Calculated properties

r²SCAN gives Sn4Au3Mn in P3m1, No. 156 a density ρ of 10.03 g/cm^3, a decomposition energy (negative if stable) of 47 meV per atom, a cohesion energy of 3.43 eV atom⁻¹ and a DOS(EF) of 0.36 per eV per atom.

r2SCAN+rVV10 predicts that InSb2Te4 in R-3m, No. 166 has a shear modulus μ of 14 GPa and a Young's modulus E of 38 GPa.

HSE predicts that Ta2AgO6 in Pbcn, No. 60 has a calculated minimum direct energy gap of 2.34 eV.

r²SCAN gives MgSnB2O6 in R-3, No. 148 a bulk modulus B0 of 154 GPa.

r²SCAN predicts that SnAg3Ge4P6 in I-42m, No. 121 has a net magnetization of 0.00 Bohr magnetons per atom.

r2SCAN+U gives LiY7Cu15TaO32 in P1 (remark: the magnetic order is undecided) a net magnetization of 0.14 Bohr magnetons per atom.

r²SCAN gives Al36Au17Pd in P4/mmm, No. 123 a bulk modulus B0 of 118 GPa.

r2SCAN, with faces that a learned potential relaxed and DFT didn't predicts that Co4La3Si4I in I-4m2, No. 119 has an energy of formation of a 5 nm nanocrystal based on surface slabs optimised with an ML potential instead of DFT of -0.630 eV atom⁻¹.

r²SCAN gives In3Y7O2 in Cmmm, No. 65 a density ρ of 6.07 g/cm^3, a decomposition energy (negative if stable) of 48 meV per atom, a cohesion energy of 4.88 eV atom⁻¹ and a DOS(EF) of 0.49 per eV per atom.

r²SCAN predicts that ordered CdTe0.25Se0.75 in I-42m, No. 121 has an atomic volume of 30.3 A^3/atom.

r2SCAN+rVV10, against HSE06's band edges gives P on the S site (P_S) in 2H-SnS2 in P-3m1, No. 164 a donor CTL below the CB minimum of 1.28 eV.

r2SCAN+rVV10 gives ordered Cs1.5K1.5Ba2TaO6 in Cm, No. 8 a shear modulus μ of 20 GPa and a Young's modulus E of 54 GPa.

r2SCAN+rVV10 gives the (10-10) surface of Au2InBi2 in P63/mmc a surface energy of 0.63 J m⁻².

r²SCAN predicts that the (111) surface of Ca2AgSi3 in Fmmm has a r2SCAN molecular adsorption energy of NH3 of -0.83 eV.

the study of doping limits (r2SCAN+rVV10, against HSE06's band edges) gives TlSe-type InTlTe2 a p-type pinning level E_pin − E_VBM of -0.58 eV and an n-type doping limit below the CBM of -0.23 eV.

r2SCAN+U predicts that W2BaO6 in C2/m, No. 12 has a bulk modulus B0 of 91 GPa.

r²SCAN predicts that InBiO3 in R3c, No. 161 has an enthalpy of formation of -1.54 eV atom⁻¹.

r2SCAN+U predicts that Mo2O3 in Pbcn, No. 60 has a bulk modulus B0 of 201 GPa.

r2SCAN+rVV10, against HSE06's band edges predicts that S on the Cl site (S_Cl) in ordered Tl3CdBr1.5Cl3.5 in Cm, No. 8 has a dopant acceptor level above the VBM of 0.40 eV and a deepest defect level measured from the nearest band edge of 0.40 eV.

r²SCAN gives Zr2ScN in R3m, No. 160 an atomic volume of 17.5 A^3/atom.

r²SCAN predicts that Ni3Cs2Se4 in Ibam, No. 72 has a calculated minimum direct energy gap of 0.31 eV.

G0W0 with spin-orbit coupling predicts that TlSO4F in C2/c, No. 15 has a calculated band gap Eg of 4.56 eV.

r²SCAN predicts that ThMgCo2 in Pmma has an atomic volume of 19.1 A^3/atom.

r²SCAN gives the (110) surface of LiTa3Os4 in I41/amd a vacuum work function of 4.78 eV.

r²SCAN predicts that Ag3Cl2F2 in P-1 (remark: the magnetic order is undecided) has a largest atomic magnetic moment of 0.20 Bohr magnetons, a magnetization of 0.06 T, a spin polarization ratio at the Fermi energy (absolute value) of 19 % and an energy change from FM to the most stable non-FM ordering of 3 meV per magnetic atom.

r2SCAN+rVV10 gives Mg2V2O7 in P-3 a shear modulus μ of 55 GPa and a Young's modulus E of 130 GPa.

r²SCAN predicts that ScTi2N2 in Immm has a bulk modulus B0 of 181 GPa.

r2SCAN+U predicts that Ta2Ni2Mg2O9 in Pbcn, No. 60 has a calculated band gap Eg of 3.98 eV.

r²SCAN gives Cu2InS3 in Cc a bulk modulus B0 of 78 GPa.

GGA-PBEsol gives Zn3Ge5Re4O6N10 in R3m, No. 160 a bulk modulus B0 of 241 GPa.

GGA-PBEsol gives Ag2Mg2AlV3O12 in Cc (elements: metals) a minimum site-exchange energy of two unlike atoms of 0.05 eV.

HSE gives orthorhombic antiperovskite Sr3SiO (ISPIN = 1) a calculated band gap Eg of 1.43 eV. When Sr3SiO (Pnma) is measured, the optical gap is 0.84 eV (from a Tauc plot for a direct gap, at room temperature, by diffuse reflectance, on a pressed powder).